DFT results

ReWS2Se2 [No. 156], under 4.5 GPa
functional: rev-vdW-DF2
density of electronic states g(E) within roughly 0.2 eV on either side of the Fermi level: 0.419 states/eV per atom

strontium magnesium fluoride [No. 166]
functional: PBEsol
hole effective mass (harmonic mean over directions): 3.255 m₀
elastic stiffness constant C11: 94.03 GPa
elastic stiffness constant C12: 88.59 GPa
elastic stiffness constant C13: 70.05 GPa
elastic stiffness constant C33: 139.8 GPa

Ba4NiNbO8 [No. 65]
functional: PBE+U
unit cell dimension a: 5.806 angstrom
lattice constant b: 13.29 angstrom
c lattice constant: 5.792 angstrom

LuYAl2O6 [No. 155]
functional: SevenNet-l3i5 (machine-learned potential)
lowest optical-branch frequency at the BZ center (negative for an imaginary mode): -87.05 cm^-1

MnZn3 [No. 194]
functional: PET-OMat-S (machine-learned potential)
volume per atom: 14.0 A^3/atom
lab value: MnZn3 (Pm-3m): volume 14.38 Å³/atom (diffraction)

L10 NiFe [No. 123], ε_[001] = -1.5%, uniaxial
functional: CHGNet 0.3.0 (machine-learned potential)
lowest optical-branch frequency at the BZ center (negative for an imaginary mode): 124.8 cm^-1

cubic Laves phase CaPt2
functional: CHGNet 0.3.0 (machine-learned potential)
remark: without LO-TO splitting
ω_max(Γ): 174 cm^-1

calcite-type gallium borate [No. 167]
functional: PET-OMat-S (machine-learned potential)
Voigt–Reuss–Hill shear modulus: 96.30 GPa
modulus of elasticity (Hill average): 244.6 GPa
elastic stiffness constant C11: 400.1 GPa
elastic stiffness constant C12: 141.4 GPa
elastic stiffness constant C13: 81.60 GPa
elastic stiffness constant C33: 248.7 GPa

Co3Ni5B4 [No. 38]
functional: PBE
unit cell dimension a: 4.236 angstrom
lattice constant b: 7.030 angstrom
c lattice constant: 7.036 angstrom
density: 8.139 g/cm^3
mean nearest-neighbor separation: 2.074 angstrom
shortest Ni–X distance (X in the first shell): 2.113 angstrom

Ti2S3Se [P3m1]
functional: PBE+D3(BJ)
volume per atom: 18.7 A^3/atom

K2PbSnH6 [P4/mmm]
functional: PET-MAD-S 1.6 (machine-learned potential)
Voigt–Reuss–Hill shear modulus: 14.05 GPa
modulus of elasticity (Hill average): 35.67 GPa
elastic stiffness constant C11: 66.22 GPa
elastic stiffness constant C12: 5.30 GPa
elastic stiffness constant C13: 6.12 GPa
elastic stiffness constant C33: 64.03 GPa

ZrW3N4 [No. 12]
functional: PET-OMat-S (machine-learned potential)
remark: without LO-TO splitting
ω_max(Γ): 606 cm^-1

Au3Sn [No. 225]
functional: TPSS
volume per atom: 19.1 A^3/atom

rubidium magnesium fluoride [No. 221]
functional: HSE06
calculated energy band gap: 10.13 eV

cubic strontium stannate
functional: HSE06
calculated energy band gap: 2.66 eV
lab value: SrSnO3 (Pnma): band gap 4.1 eV

CdMg7 [P-6m2]
functional: PBEsol
density: 2.678 g/cm^3
mean nearest-neighbor separation: 3.128 angstrom
unit cell dimension a: 6.295 angstrom
c lattice constant: 5.105 angstrom
average nearest-neighbor distance at the 12-coordinate Cd site: 3.137 angstrom